With LDA, we obtain for stannite Cu$_2$CdSnSe$_4$ (I$\bar{4}$2m) a volume of 24 Å³/atom. Experiment gives Cu2CdSnSe4 (I-42m) a volume of 24.26 Å³/atom (diffraction).

With PBE, we obtain for NbOsO$_4$ (Cmmm) a volume of 11 Å³/atom.

Calculations on WMo5 (C2/m) (+3% biaxial strain in the (100) plane) with r2SCAN yield a volume of 16 Å³/atom.

With LDA, we obtain for Sn2Ge3Pb3 (Pm) a volume of 32 Å³/atom.

With r2SCAN, we obtain for GaAl$_2$P$_2$As (Imm2) a volume of 21 Å³/atom.

Calculations on Ba$_3$Si$_2$ (P4$_3$2$_1$2) with SevenNet-l3i5 (machine-learned potential) yield a volume of 34 Å³/atom.

With PBEsol, we obtain for Heusler YbAu$_2$In (-0.75% biaxial strain in the (111) plane) a volume of 20 Å³/atom. Experimentally, unstrained YbAu2In (Fm-3m) has a volume of 20.18 Å³/atom (diffraction).

Calculations on γ-TiCu (P4/nmm) with LDA yield a volume of 13 Å³/atom. When it is measured, the volume is 14.22 Å³/atom (diffraction).

With SevenNet-l3i5 (machine-learned potential), we obtain for MgCoO2 (Cm) a volume of 12 Å³/atom.

Calculations on MoSeTe (P$\bar{6}$m2) (+2.4% biaxial strain in the (0001) plane) with rev-vdW-DF2 yield a volume of 24 Å³/atom.

Calculations on Co$_2$NiCu$_2$ (R3m) (-1.5% biaxial strain in the (0001) plane) with PBEsol yield a volume of 11 Å³/atom.

Calculations on SrAu$_5$ (P6/mmm) with MACE-MPA-0 (machine-learned potential) yield a volume of 22 Å³/atom. Experimentally, it has a volume of 21.10 Å³/atom (diffraction).